* Nb3Te4 (P6_3/m, No. 176): DFT-PBE cell volume per atom 26 Å³/atom; vs lab value: volume 25.69 Å³/atom (diffraction)
* PbGeSi6C6Sn2 (Pm, No. 6): DFT-PBE E_form 0.3 eV/atom
* wurtzite CdO, (11-20)-oriented surface, slab thickness = 3.6 Å: HSEsol theoretical bandgap energy 2.4 eV; vs lab value: CdO (Fm-3m): optical gap 2.29 eV (polycrystal, direct, Burstein-shifted, electron concentration 0.9 to 1.6e20 cm-3, photocurrent quantum yield spectra)
* AlGaN2 (P3m1, No. 156), (11-20)-oriented surface, slab thickness = 4.7 Å: DFT-PBE E_vac − E_CBM 3.8 eV
* W3V2 (C2/m, No. 12), (110)-oriented surface, slab thickness = 8.2 Å: optB88-vdW mean density of states in a window of roughly ±0.2 eV centred on E_F 0.923 states/eV per atom
* Pb4S2SeTe (C2/m, No. 12), (100)-oriented surface, slab thickness = 21.1 Å: PW91 E_vac − E_CBM 4.4 eV
* Ga3PAsSb (Cm, No. 8), (010)-oriented surface, slab thickness = 6.2 Å: DFT-PBEsol E_vac − E_CBM 4.8 eV
* RuCuAl4 (P4/nmm), Pt substituting for Ru, 1 in 4: AM05 (remark: doubtful: it includes the strain energy of another functional's geometry) ΔE_sub -1.8 eV
* galena (PbS) (Fm-3m, No. 225), (001)-oriented surface, slab thickness = 14.7 Å: DFT (LDA) specific surface energy 0.4 J/m^2
* AlTi (P-6m2, No. 187), (11-20)-oriented surface, slab thickness = 10.0 Å: DFT-PBE mean density of states in a window of roughly ±0.2 eV centred on E_F 0.835 states/eV per atom
* Si2CGe (R3m, No. 160), (11-20)-oriented surface, slab thickness = 3.4 Å: DFT-PBE E_vac − E_CBM 4.2 eV
* CdZn3S3Se (Cm): r2SCANh+D4 theoretical width of the largest electronic gap close to E_F 2.660 eV, theoretical energy of the lowest unoccupied state relative to the highest occupied state 2.660 eV
* CrMo3N4 (P-6m2, No. 187), (11-20)-oriented surface, slab thickness = 4.2 Å: DFT (LDA) (remark: doubtful: it includes the strain energy of another functional's geometry) specific surface energy 2.9 J/m^2
* L21 AlRu2Ti, neutral titanium-on-ruthenium antisite defect, supercell size: 32 atoms, reference: pure elements: DFT (LDA) defect formation energy 0.6 eV
* Ag3Zn (P6_3/mmc, No. 194), (0001)-oriented surface, slab thickness = 11.6 Å: DFT-PBEsol theoretical bandgap energy 0.0 eV
* SiO2 (I4_1/amd, No. 141), (100)-oriented surface, slab thickness = 5.3 Å: HSE06@PBE theoretical lowest direct band-gap energy E_dir 6.249 eV; vs lab value: bulk SiO2 (P42/mnm): optical gap 8.75 eV (single crystal, 290 K, optical absorption threshold)